{"formula": "PbPtF6", "sg": "R-3m", "xc": "r2SCAN", "density [g/cc]": 7.876, "avg. NN distance r_NN [Å]": 2.045, "a-axis lattice constant [Å]": 7.284, "c-axis length [Å]": 7.107, "average distance from the Pt site to its 6 nearest neighbors [Å]": 1.950, "measured": "density = 7.98 g/cm³ (BaGeF6 type, powder), a = 7.23, c = 7.07 Å (BaGeF6 type, powder)"}
{"formula": "MgZn5S6", "sg": "C222, orthorhombic", "case": "under uniaxial strain of -3% in the [001] direction", "xc": "M05", "strong optical absorption onset E_onset at 10 μm⁻¹ [eV]": 5.602, "reflectivity at 589 nm [%]": 13.76, "589 nm refractive index": 2.179, "imaginary part of the refractive index at 589 nm": 0.000, "193 nm refractive index": 3.048, "imaginary part of the refractive index at 193 nm": 0.692}
{"formula": "Ni2AgSn", "sg": "Ama2, orthorhombic", "case": "under an applied pressure of 2 GPa", "xc": "r2SCAN", "volume per atom [Å³/atom]": 14.3}
{"formula": "WCrNi6", "sg": "Pmm2", "xc": "PET-OMat-S (machine-learned potential)", "volume per atom [Å³/atom]": 11.4}
{"formula": "Co2PdFe2", "sg": "C2/m, monoclinic", "xc": "PBEsol", "average distance from the Fe site to its 12 nearest neighbors [Å]": 2.567}
{"formula": "AlAsSSe3", "sg": "P1, triclinic", "xc": "GW (G₀W₀@r2SCAN)", "calculated band-gap energy [eV]": 2.47}
{"formula": "MnPd8", "sg": "I4/mmm, tetragonal", "case": "under biaxial strain of -1.5% in the (110) plane, other dimensions fixed", "xc": "PBEsol", "net spin moment [μB per atom]": 0.55}
{"formula": "CoNi", "sg": "P4/nmm, tetragonal", "xc": "r2SCAN", "volume per atom [Å³/atom]": 10.6}
{"formula": "MgBeZn2S4", "sg": "I-42m, tetragonal", "xc": "HSE06", "strong optical absorption onset E_onset at 10 μm⁻¹ [eV]": 5.136, "reflectivity at 589 nm [%]": 14.93, "589 nm refractive index": 2.259, "imaginary part of the refractive index at 589 nm": 0.000, "193 nm refractive index": 3.285, "imaginary part of the refractive index at 193 nm": 0.989}
{"formula": "Sr2CoB2O6", "sg": "C2/m, monoclinic", "case": "(001) in-plane biaxial strain of -1.5%", "xc": "PBEsol", "net spin moment [μB per atom]": 0.27}
{"formula": "Ti8CoZn3", "sg": "P4/mmm, tetragonal", "case": "+4.5% shear deformation between [110] and [001]", "xc": "r2SCAN", "electronic density of states near the Fermi level (within about 0.4 eV) [states/eV per atom]": 0.761, "spin polarization near the Fermi level [%]": 1.73, "highest spin moment of any atom [μ_B]": 1.202, "strain energy E_s [meV atom⁻¹]": 11.17, "stress in shear [GPa]": 5.045}
{"formula": "CoNiSn", "sg": "P-62m, hexagonal", "xc": "HSE06", "volume per atom [Å³/atom]": 13.6, "measured": "CoNiSn (P63/mmc): volume = 12.76 Å³/atom (diffraction)"}
{"formula": "SrRh2O6", "sg": "P-31m", "xc": "r2SCAN", "remark": "doubtful", "bulk modulus B [GPa]": 103}
{"formula": "ordered Zn0.5Hg0.5Se", "sg": "P21/m, monoclinic", "xc": "r2SCAN+rVV10", "hole effective mass (harmonic mean over directions) [m0]": 0.218}
{"formula": "MgScPdNi", "sg": "F-43m", "xc": "RPA@r2SCAN", "remark": "doubtful: it includes the strain energy of another functional's geometry", "heat of formation [eV/atom]": -0.57}
{"formula": "ordered Mg0.5Cd0.5S0.75Se0.25", "sg": "R3m, rhombohedral", "xc": "HSE06", "calculated band-gap energy [eV]": 2.28}